DFT results

| compound | space group | case | functional | remark | result | experiment |
|---|---|---|---|---|---|---|
| ordered Sr0.5Ca0.5Sb2 | P-1, no. 2 | +1% biaxial strain in the (001) plane | PET-OMat-S (machine-learned potential) | without LO-TO splitting | highest Γ-point phonon frequency 154 cm⁻¹ | - |
| Sc4HfCu | P4/mmm, no. 123 | - | PBEsol | - | basal-plane ρλ 12.35 10⁻¹⁶ Ω m²; ρλ along the c-axis 18.43 10⁻¹⁶ Ω m²; Poisson's ratio (Voigt–Reuss–Hill average) 0.272; polycrystalline longitudinal sound velocity 4.646 km/s; polycrystalline transverse sound velocity 2.600 km/s; θD from elastic constants 312.4 K | - |
| InGaAlVAs4 | Pm | +2.4% uniaxial strain along [100], other dimensions held | r2SCAN | - | lowest optical phonon frequency at Γ (imaginary shown as negative) 47.88 cm⁻¹ | - |
| Al2O3 | Pnnm, no. 58 | - | HSE06 | - | calculated band-gap energy 5.23 eV | Al2O3 (R-3c): band gap 8.8 eV |
| TaNiSi | F-43m | -1% biaxial strain in the (001) plane | PBEsol | - | basal-plane ρλ 9.048 10⁻¹⁶ Ω m²; ρλ along the c-axis 9.585 10⁻¹⁶ Ω m²; strain energy per atom 2.812 meV atom⁻¹; mean in-plane normal stress in the tension-positive convention -3.113 GPa | - |
| alpha-B | R-3m | -2.4% biaxial strain in the (0001) plane | HISS | - | calculated Eg (direct) 2.154 eV | B (amorphous): smallest direct gap 2.08 eV (298 K, onset of direct absorption, tentative assignment, 0.37 um film, optical absorption) |
| SrAuCuGe2 | I-4m2, no. 119 | - | HSE06 | - | lowest optical phonon frequency at Γ (imaginary shown as negative) 40.47 cm⁻¹ | - |
| RbKBr2F2 | Cmcm, no. 63 | - | HSE06 | - | calculated band-gap energy 3.52 eV | - |
| Zn4Pt2GaSi | P-6m2, no. 187 | - | PBEsol | - | B0 143 GPa | - |
| AgBiSTe | R3m, no. 160 | - | r2SCAN | - | heat of formation -0.23 eV per atom | - |
| SrCaZnBiAs | Cmc21, no. 36 | - | HISS | - | electron band mass 0.29 m_0 | - |
| ordered Sc0.75Al0.25N | Pm-3m, no. 221 | at 2 GPa | PBEsol | - | calculated Eg (direct) 0.268 eV | - |
| CdTiBr6 | R-3, no. 148 | - | optB88-vdW | - | average volume per atom 27.9 Å³/atom | - |
| Al5C3N | P63mc, no. 186 | +3% biaxial strain in the (10-10) plane | r2SCAN | - | calculated band-gap energy 0.81 eV | unstrained Al5C3N (alloy, P63/mmc): band gap 2.2 eV |
| NbCrCo | Imma, no. 74 | at 12 GPa | r2SCAN | - | lowest optical phonon frequency at Γ (imaginary shown as negative) 129.7 cm⁻¹ | - |
| Ga2SiSe | I-42d | - | r2SCAN+D3(BJ) | - | mh* (harmonic average over directions) 0.206 m_0 | - |